Computed values

ZnSnF6 (Pm), -4.5% biaxial strain in the (100) plane / PBE0@PBE / calculated band gap 4.95 eV
Cr$_{2}$O$_{3}$ (chromium oxide) (R$\bar{3}$c, no. 167) / GGA-PBE / maximum local spin moment 2.814 μB; vs observed: ordered moment = 2.48 μB (for Cr, by spherical neutron polarimetry)
Zn$_{5}$Hg$_{2}$SeTe$_{6}$ (Imm2, no. 44) / optB88-vdW / average volume per atom 30.9 Å³/atom
Nb$_{3}$Al$_{3}$C$_{5}$ (niobium aluminum carbide) (P6$_{3}$/mmc, no. 194), at 5 GPa / GGA-PBEsol / average volume per atom 10.8 Å³/atom
Co-Pt-Ni compound Co$_{3}$Pt$_{2}$Ni$_{3}$ (Pm, no. 6), +4.5% uniaxial strain along [010] / GGA-PBE / N(E) within ~0.2 eV of E$_{F}$ 1.210 states/eV per atom / spin polarization near the Fermi level -72.58 % / maximum local spin moment 1.896 μB
HfTiO$_{4}$ (hafnium titanium oxide) (Pc, no. 7), -1.5% biaxial strain in the (010) plane, other dimensions held / GGA-PBEsol / strain energy E$_{s}$ 9.256 meV per atom / mean in-plane normal stress in the tension-positive convention -9.119 GPa
In$_{4}$PO$_{4}$I (C2/m, no. 12) / r²SCAN+rVV10 (remark: doubtful: it includes the strain energy of another functional's geometry) / enthalpy of formation -1.18 eV/atom
orthorhombic ZnSiN2 (Pna21), +2% biaxial strain in the (010) plane, other dimensions held / GGA-PBE / strain energy E$_{s}$ 11.69 meV per atom / mean in-plane normal stress in the tension-positive convention 8.663 GPa
Ti2S3Se, sheet, on the lattice of Mo2S3Se / LDA (remark: doubtful) / vacuum work function 5.94 eV
cubic CdF$_{2}$, -3% uniaxial strain along [110] / vdW-DF-C09 / strain energy E$_{s}$ 2.356 meV per atom / applied uniaxial stress (σ > 0 for tension) -1.989 GPa
hexagonal ReB$_{2}$, at 6 GPa / PW91 / average volume per atom 9.1 Å³/atom; vs observed: ReB2 (P63/mmc) at ambient pressure: volume = 9.08 Å³/atom (diffraction)
Ga$_{4}$PAs$_{3}$ (Amm2, no. 38) / LDA / m$_{e}$* 0.04 mₑ; vs observed: GaP0.25As0.75 (alloy, F-43m): electron mass = 0.15 m_e (5.7e+18 carriers per cm³, 300 K, n-type, reflectivity and Faraday rotation)
PbHg4Se5 (Imm2) / MACE-MPA-0 (machine-learned potential) / enthalpy of formation -0.24 eV/atom
SnGe$_{5}$C$_{2}$ (P3m1, no. 156) / rev-vdW-DF2 / cell parameter a 3.286 Å / unit-cell parameter c 15.04 Å / ρ 5.972 g/cm³ / mean nearest-neighbour distance 2.239 Å
B1 GdAs / SevenNet-0 (machine-learned potential) / enthalpy of formation -1.54 eV/atom; vs observed: formation enthalpy = -74.4 kcal/mol, or -1.61 eV/atom (NaCl structure)
WS$_{2}$ (tungsten sulfide), free-standing 2D crystal / r²SCAN / cell parameter a 3.181 Å / mean nearest-neighbour distance 2.409 Å / distance between the outermost atomic planes 3.118 Å